{"compound": "C15 ZrFe2", "space_group": "Fd-3m", "system": "using the NpFe2 cell parameters", "method": "r²SCAN+SOC", "DOS near EF (about ±0.2 eV) [states/eV per atom]": 0.510, "largest on-site spin moment [μB]": 2.110, "largest single-atom μ_orb (magnitude) [μB]": 0.036, "experiment": "unstrained ZrFe2 (Fd-3m): ordered moment 2.11 μB (single crystal, for Fe, 4.2 K, polarized and unpolarized neutron diffraction)"}
{"compound": "Hf8V", "space_group": "I4/mmm", "system": "using the Nb8V cell parameters", "method": "r²SCAN-L", "DOS near EF (about ±0.2 eV) [states/eV per atom]": 1.416}
{"compound": "Sc5In4Tl", "space_group": "P4/mmm", "method": "OFR2", "DOS near EF (about ±0.2 eV) [states/eV per atom]": 0.893}
{"compound": "Ti2Te3", "space_group": "R-3", "method": "r²SCAN", "DOS near EF (about ±0.2 eV) [states/eV per atom]": 0.694}
{"compound": "NbWMoSe6", "space_group": "Cm", "system": "at 2 GPa", "method": "rev-vdW-DF2", "DOS near EF (about ±0.2 eV) [states/eV per atom]": 0.406}
{"compound": "IrNi5", "space_group": "P-62m", "system": "under 8 GPa", "method": "PBEsol", "DOS near EF (about ±0.2 eV) [states/eV per atom]": 1.590, "spin polarization P close to the Fermi level [%]": -49.43, "largest on-site spin moment [μB]": 0.700}
{"compound": "Sc4ZrAg", "space_group": "P4/mmm", "method": "LDA", "DOS near EF (about ±0.2 eV) [states/eV per atom]": 1.543}
{"compound": "CoRuP2", "space_group": "P21/m", "system": "+1% [010] uniaxial strain", "method": "vdW-DF2", "DOS near EF (about ±0.2 eV) [states/eV per atom]": 0.327}
{"compound": "Y4AuAl3", "space_group": "Pmm2", "method": "BEEF-vdW", "DOS near EF (about ±0.2 eV) [states/eV per atom]": 0.937}
{"compound": "MgCu2WN4", "space_group": "I-42m", "method": "v2-sregTM", "DOS near EF (about ±0.2 eV) [states/eV per atom]": 0.660}
{"compound": "TiMoTaC3", "space_group": "P3m1", "system": "at 8 GPa", "method": "HSE06", "DOS near EF (about ±0.2 eV) [states/eV per atom]": 0.247}
{"compound": "MoNi4", "space_group": "I4/m", "system": "+1.5% uniaxial strain along [110]", "method": "WC", "DOS near EF (about ±0.2 eV) [states/eV per atom]": 1.026}